Computed values

Formula  Space group  Case  lab value  Method  Result
t-hafnium dioxide  -  -  HfO2 (phase not stated): density = 10.108 g/cm³ (X-ray diffraction)  DFT-PBEsol  lattice parameter a 3.552 Å; cell parameter along the c axis 5.131 Å; crystallographic density D<sub>x</sub> 10.80 g/cm³; ⟨d<sub>NN</sub>⟩ 2.057 Å; shortest bond length from O to its first coordination sphere 2.057 Å; longest O–neighbour distance in the first coordination sphere 2.057 Å
tetragonal CaCdSn<sub>2</sub>  P4/mmm  biaxially strained by +2.4% in the (001) plane  -  DFT-PBE  lattice parameter a 4.905 Å; cell parameter along the c axis 4.489 Å; crystallographic density D<sub>x</sub> 5.995 g/cm³; ⟨d<sub>NN</sub>⟩ 3.325 Å; shortest bond length from Ca to its first coordination sphere 3.325 Å; longest Ca–neighbour distance in the first coordination sphere 3.468 Å
valentinite (diantimony trioxide)  -  -  a = 4.9, b = 12.449, c = 5.41 Å (diffraction, on the paper's own axes), density = 5.67 g/cm³ (orthorhombic (valentinite), 298 K)  DFT-PBEsol  lattice parameter a 4.903 Å; cell length b 12.26 Å; cell parameter along the c axis 5.381 Å; crystallographic density D<sub>x</sub> 5.984 g/cm³; ⟨d<sub>NN</sub>⟩ 2.021 Å; shortest bond length from Sb to its first coordination sphere 2.010 Å
rhombohedral In<sub>4</sub>NP<sub>3</sub>  R3m  -2% axial strain in the [1-100] direction  -  DFT-PBE  lattice parameter a 4.010 Å; cell parameter along the c axis 40.05 Å; crystallographic density D<sub>x</sub> 4.987 g/cm³; ⟨d<sub>NN</sub>⟩ 2.418 Å; shortest bond length from P to its first coordination sphere 2.517 Å; longest P–neighbour distance in the first coordination sphere 2.580 Å
tetragonal SrCaRuO<sub>4</sub>  I4mm  -  -  DFT-PBEsol  lattice parameter a 3.799 Å; cell parameter along the c axis 12.39 Å; crystallographic density D<sub>x</sub> 5.439 g/cm³; ⟨d<sub>NN</sub>⟩ 2.058 Å
trigonal gadolinium scandate  P3m1  -  GdScO3 (perovskite, Pnma): density = 6.638 g/cm³ (from unit-cell volume)  DFT-PBEsol  lattice parameter a 3.553 Å; cell parameter along the c axis 5.690 Å; crystallographic density D<sub>x</sub> 6.679 g/cm³; ⟨d<sub>NN</sub>⟩ 2.159 Å
monoclinic Mg<sub>2</sub>Nb<sub>2</sub>CrO<sub>8</sub>  C2/c  -  -  PBE+U  lattice parameter a 19.44 Å; cell length b 6.073 Å; cell parameter along the c axis 5.200 Å; lattice parameter β (conventional cell) 90.70 °
monoclinic cobalt monogermanide  -  biaxially strained by -1.6% in the (001) plane  CoGe (C2/m): a = 11.65, b = 3.807, c = 4.945 Å (on the paper's own axes); unstrained CoGe (Ni3Sn4 type, C2/m): density = 8.24 g/cm³ (pycnometric)  DFT-PBEsol  lattice parameter a 11.35 Å; cell length b 3.653 Å; cell parameter along the c axis 4.918 Å; crystallographic density D<sub>x</sub> 8.699 g/cm³; ⟨d<sub>NN</sub>⟩ 2.346 Å; shortest bond length from Ge to its first coordination sphere 2.327 Å
cubic perovskite cesium magnesium fluoride  -  -  -  DFT-PBE  lattice parameter a 4.251 Å; crystallographic density D<sub>x</sub> 4.631 g/cm³; ⟨d<sub>NN</sub>⟩ 2.302 Å
monoclinic Fe<sub>3</sub>CoB<sub>4</sub>  Pm  -1% axial strain in the [001] direction  -  DFT-PBE  lattice parameter a 3.979 Å; cell length b 2.983 Å; cell parameter along the c axis 5.315 Å; crystallographic density D<sub>x</sub> 7.098 g/cm³; ⟨d<sub>NN</sub>⟩ 1.962 Å; shortest bond length from B to its first coordination sphere 1.803 Å
galena (lead sulphide)  Fm-3m  -  a = 5.94 Å (300 K), density = 7.597 g/cm³ (galena, at STP)  DFT (r2SCAN)  lattice parameter a 5.967 Å; crystallographic density D<sub>x</sub> 7.479 g/cm³; ⟨d<sub>NN</sub>⟩ 2.984 Å
hexagonal NdNiPdAl<sub>3</sub>  P6<sub>3</sub>/mmc  biaxially strained by -1.5% in the (0001) plane  -  DFT-PBEsol  lattice parameter a 5.276 Å; cell parameter along the c axis 8.231 Å; crystallographic density D<sub>x</sub> 6.532 g/cm³; ⟨d<sub>NN</sub>⟩ 2.641 Å; shortest bond length from Ni to its first coordination sphere 2.560 Å; longest Ni–neighbour distance in the first coordination sphere 2.560 Å
HfTa3C4  Pm-3m  at 5 GPa  -  DFT-PBE  lattice parameter a 4.493 Å; crystallographic density D<sub>x</sub> 14.09 g/cm³; ⟨d<sub>NN</sub>⟩ 2.246 Å; shortest bond length from C to its first coordination sphere 2.246 Å; longest C–neighbour distance in the first coordination sphere 2.246 Å; volumetric strain -1.574 %
AuCu3Sn4  P2/m  at 1.5 GPa  -  DFT-PBE  lattice parameter a 5.190 Å; cell length b 4.238 Å; cell parameter along the c axis 7.317 Å; crystallographic density D<sub>x</sub> 8.897 g/cm³; ⟨d<sub>NN</sub>⟩ 2.647 Å; shortest bond length from Sn to its first coordination sphere 2.669 Å
orthorhombic TiTaNbCo<sub>9</sub>  Amm2  -1% axial strain in the [100] direction  -  DFT-PBE  lattice parameter a 3.584 Å; cell length b 5.122 Å; cell parameter along the c axis 15.37 Å; ⟨d<sub>NN</sub>⟩ 2.538 Å; shortest bond length from Co to its first coordination sphere 2.524 Å; longest Co–neighbour distance in the first coordination sphere 2.593 Å
rhombohedral ordered Na<sub>0.5</sub>Li<sub>0.5</sub>NbO<sub>3</sub>  R3  -  -  DFT-PBEsol  lattice parameter a 5.336 Å; cell parameter along the c axis 13.80 Å; crystallographic density D<sub>x</sub> 4.565 g/cm³; ⟨d<sub>NN</sub>⟩ 1.957 Å; shortest bond length from Nb to its first coordination sphere 1.884 Å; longest Nb–neighbour distance in the first coordination sphere 2.109 Å
tetragonal Au<sub>4</sub>HfS<sub>4</sub>  I-42m  -  -  DFT-PBE  lattice parameter a 5.979 Å; cell parameter along the c axis 11.71 Å; crystallographic density D<sub>x</sub> 8.683 g/cm³; ⟨d<sub>NN</sub>⟩ 2.508 Å
monoclinic ordered ZrSe<sub>1.5</sub>Te<sub>0.5</sub>  Cm  biaxially strained by +0.5% in the (100) plane  -  r²SCAN+D3(BJ)  lattice parameter a 14.37 Å; cell length b 3.853 Å; cell parameter along the c axis 6.675 Å; crystallographic density D<sub>x</sub> 5.546 g/cm³; ⟨d<sub>NN</sub>⟩ 2.722 Å; shortest bond length from Zr to its first coordination sphere 2.674 Å
monoclinic MnNi<sub>4</sub>Zn<sub>3</sub>O<sub>8</sub>  C2/m  -  -  PBE+U  lattice parameter a 10.53 Å; cell length b 6.080 Å; cell parameter along the c axis 6.080 Å; lattice parameter β (conventional cell) 125.3 °
orthorhombic CoNi<sub>2</sub>Si<sub>6</sub>  Immm  -  -  DFT (LDA)  lattice parameter a 3.760 Å; cell length b 5.322 Å; cell parameter along the c axis 11.26 Å; crystallographic density D<sub>x</sub> 5.084 g/cm³; ⟨d<sub>NN</sub>⟩ 2.290 Å; shortest bond length from Ni to its first coordination sphere 2.306 Å
orthorhombic ordered Ta<sub>0.25</sub>Nb<sub>0.75</sub>N  Pmm2  -  -  DFT-PBEsol  lattice parameter a 2.933 Å; cell length b 5.723 Å; cell parameter along the c axis 5.077 Å; crystallographic density D<sub>x</sub> 10.05 g/cm³; ⟨d<sub>NN</sub>⟩ 2.211 Å; shortest bond length from Ta to its first coordination sphere 2.206 Å
orthorhombic CoNi<sub>7</sub>Al<sub>8</sub>  Pmmm  biaxially strained by +0.5% in the (001) plane  -  DFT-PBE  lattice parameter a 2.927 Å; cell length b 5.760 Å; cell parameter along the c axis 11.48 Å; crystallographic density D<sub>x</sub> 5.883 g/cm³; ⟨d<sub>NN</sub>⟩ 2.501 Å; shortest bond length from Ni to its first coordination sphere 2.499 Å
monoclinic LiGeTaO<sub>5</sub>  C2/c  -1.2% axial strain in the [010] direction  LiGeTaO5 (C2/c): a = 7.589, b = 8.13, c = 7.509 Å (diffraction structure determination, on the paper's own axes)  DFT-PBEsol  lattice parameter a 7.632 Å; cell length b 8.024 Å; cell parameter along the c axis 7.526 Å; crystallographic density D<sub>x</sub> 5.650 g/cm³; ⟨d<sub>NN</sub>⟩ 1.822 Å; shortest bond length from O to its first coordination sphere 1.753 Å
monoclinic SnGe<sub>7</sub>Si<sub>4</sub>  Cm  -  -  DFT-PBE  lattice parameter a 15.07 Å; cell length b 4.042 Å; cell parameter along the c axis 9.657 Å; crystallographic density D<sub>x</sub> 4.343 g/cm³; ⟨d<sub>NN</sub>⟩ 2.439 Å; lattice parameter β (conventional cell) 105.9 °
monoclinic Ti<sub>6</sub>CN<sub>5</sub>  C2/m  biaxially strained by +1% in the (100) plane  -  DFT (r2SCAN)  lattice parameter a 5.192 Å; cell length b 9.116 Å; cell parameter along the c axis 5.265 Å; crystallographic density D<sub>x</sub> 5.230 g/cm³; ⟨d<sub>NN</sub>⟩ 2.111 Å; shortest bond length from N to its first coordination sphere 2.123 Å
tetragonal VTaO<sub>4</sub>  I-4m2  biaxially strained by -2% in the (110) plane  -  DFT-PBEsol  lattice parameter a 3.877 Å; cell parameter along the c axis 9.463 Å; crystallographic density D<sub>x</sub> 6.915 g/cm³; ⟨d<sub>NN</sub>⟩ 1.970 Å; shortest bond length from V to its first coordination sphere 1.974 Å; longest V–neighbour distance in the first coordination sphere 2.038 Å
tetragonal lanthanum oxyfluoride  -  -  a = 4.091, c = 5.837 Å (tetragonal, powder, phase in 20% SrO/LaF3 catalyst, XRD); LaOF (CaF2 type, Fm-3m): density = 6 g/cm³ (X-ray density from lattice constants, X-ray diffraction)  DFT-PBEsol  lattice parameter a 4.037 Å; cell parameter along the c axis 5.773 Å; crystallographic density D<sub>x</sub> 6.138 g/cm³; ⟨d<sub>NN</sub>⟩ 2.449 Å; minimum nearest-neighbour distance for La 2.373 Å
hexagonal Pb<sub>2</sub>Ti<sub>2</sub>P<sub>3</sub>Cl<sub>3</sub>  P-6m2  -  -  DFT-PBE  lattice parameter a 6.363 Å; cell parameter along the c axis 6.075 Å; crystallographic density D<sub>x</sub> 5.530 g/cm³; ⟨d<sub>NN</sub>⟩ 2.642 Å; shortest bond length from Pb to its first coordination sphere 3.182 Å; longest Pb–neighbour distance in the first coordination sphere 3.900 Å
tetragonal MnFe<sub>3</sub>Pd<sub>2</sub>Pt<sub>2</sub>  P4mm  -2.4% axial strain in the [001] direction  -  DFT-PBE  lattice parameter a 2.782 Å; cell parameter along the c axis 14.56 Å; crystallographic density D<sub>x</sub> 12.16 g/cm³; ⟨d<sub>NN</sub>⟩ 2.672 Å; shortest bond length from Pd to its first coordination sphere 2.660 Å; longest Pd–neighbour distance in the first coordination sphere 2.782 Å
monoclinic TiPtSe<sub>4</sub>  C2/m  -  -  r²SCAN+rVV10  lattice parameter a 13.32 Å; cell length b 3.629 Å; cell parameter along the c axis 6.128 Å; crystallographic density D<sub>x</sub> 6.929 g/cm³; ⟨d<sub>NN</sub>⟩ 2.536 Å; lattice parameter β (conventional cell) 115.3 °
orthorhombic CoNi<sub>3</sub>Si<sub>8</sub>  Pmmm  +1.2% axial strain in the [001] direction  -  DFT-PBEsol  lattice parameter a 3.793 Å; cell length b 5.301 Å; cell parameter along the c axis 7.675 Å; crystallographic density D<sub>x</sub> 4.947 g/cm³; ⟨d<sub>NN</sub>⟩ 2.309 Å; shortest bond length from Ni to its first coordination sphere 2.315 Å
orthorhombic EuCoZn<sub>4</sub>  Pmma  -  -  PBE+U  lattice parameter a 7.746 Å; cell length b 3.970 Å; cell parameter along the c axis 7.112 Å